With r2SCAN, with independent particles, we obtain for Ru₄OsGa₅Al₅ intermetallic (I4) a 365 nm k value of the film of 2.52 and a 365 nm refractive index (RI) of the film of 3.94.

Calculations on Ba3InP3 (Cmce) with r2SCAN meta-GGA yield a V/N of 32.6 Å³/atom.

With Ziman's formula (on r2SCAN's electron-phonon coupling, with PBEsol's spin-orbit correction), we obtain for Ta₂CSe₂ (P3̄m1) (spin-orbit: if heavy) a (1/ρ)(dρ/dT) of the phonon-limited resistivity at 300 K in r2SCAN with any SOC correction of 0.374 % per K.

With r2SCAN meta-GGA, we obtain for the (32-1) surface of KBaBiUO7 (P21/m) an E_surf of 0.64 J/m2.

Calculations on the (310) face of Y₂Au₆Cd intermetallic (Immm) with r2SCAN meta-GGA yield an E_surf of 0.85 J/m2.

Calculations on CrAl₄ intermetallic (Im3̄m) with r2SCAN meta-GGA yield a compression modulus of 95 GPa.

Calculations on pyrochlore indium digermanate with r2SCAN meta-GGA yield a rigidity modulus of 98 GPa and a modulus of elasticity in tension of 257 GPa.

Calculations on Al₂ZnSiN₄ (Pmn2₁) (temperature: 300) with Boltzmann equation in r2SCAN yield an average κ_L at 300 K (BTE, r2SCAN) of 69.87 W/mK, a lowest directional κ_L at 300 K (r2SCAN) of 61.2 W/mK, a κ_L anisotropy (max/min) at 300 K from the r²SCAN phonon BTE of 1.26, a mean ratio of phonon line width to phonon frequency at 300 K (DFT-BTE, r2SCAN) of 0.46 % and a relative coherence contribution to the lattice thermal conductivity at 300 K (BTE, r2SCAN) of 0.29 %.

With HSE06 hybrid DFT, we obtain for ordered Sn₃As₃.₅P₀.₅ (C2) a theoretical minimum direct band gap of 1.22 eV.

Calculations on the manganese titanium oxide MnTi₂O₆ (Pnnm) with r2SCAN meta-GGA yield a ΔE_f of -2.88 eV per atom.

Calculations on Th₂CBr₂ (R3̄m) with r2SCAN+rVV10, for the best-conducting or the mean polarisation (remark: above a zero of ε1 at 0.25 eV that is too damped to count) yield an E_pl of the lowest plasmon mode (best-conducting or average polarization) of 11.09 eV.

Calculations on PtSe2 (R-3m) with r2SCAN meta-GGA yield an ε_∞ (r2SCAN) of 11.80.

With strained cells' levels (r2SCAN, without spin-orbit coupling), we obtain for ordered HgAs₀.₇₅P₁.₂₅ (P1) a DP constant for holes of 0.5 eV.

Calculations on Al₃LiSiSb₂ (P3m1) (carriers: holes) with a thermal average over PBEsol's bands (fitted to HSE06's, with spin-orbit coupling) yield a m*_h,cond (HSE06 bands) of 0.356 m0.

With Meep, on r2SCAN, we obtain for Sc₃Ru₄Sn intermetallic (R3) a wire-grid extinction ratio (ER) at λ = 365 nm of 38.8 dB and a transmittance of the wire-grid polariser at a wavelength of 365 nm of 64 %.

Calculations on ScBe₂SbO₆ (R3̄) with r2SCAN meta-GGA yield a percentage of the positive CTE contribution offset by negative-Grüneisen modes at 300 K (r2SCAN) of 2 % and a direction-averaged CLTE at 300 K (full QHA with r2SCAN) of 3.7 ppm/°C.

Calculations on Ba₂Au₂Sn₁₅ intermetallic (C2/m) with r2SCAN meta-GGA yield a theoretical band gap E_g of 0.00 eV.

Experimentally, NdZn5 (P6/mmm) has a volume of 17.88 Å³/atom (diffraction). Calculations on NdZn5 (P6/mmm) with r2SCAN meta-GGA yield a V/N of 17.2 Å³/atom.

Calculations on Ga2Sn2O7 (I4/m) with HSE06 hybrid DFT yield a theoretical band gap E_g of 3.48 eV.

With HSE06 hybrid DFT, we obtain for ordered GaAs₀.₇₅P₀.₂₅ (P4̄3m) a ΔE_f of -0.46 eV per atom.

Calculations on the titanium tantalum nitride Ti₄TaN₅ (C2/m) with r2SCAN meta-GGA yield a compression modulus of 302 GPa.

As measured, Ca3WO6 (P21/c) has a band gap of 3.6 eV (powder, diffuse reflectance). Calculations on Ca3WO6 (R-3) with r2SCAN+U yield a theoretical band gap E_g of 3.91 eV.

Calculations on B₂₂P₄S₃ (C2/m) with r2SCAN meta-GGA yield a net magnetization of 0.00 Bohr magnetons per atom.

With r2SCAN+rVV10, we obtain for VReS4 (Pmma) a ρ of 5.84 g/cc, an E_compound − E_competing phases of -50 meV atom⁻¹ and an energy of cohesion of 5.12 eV per atom.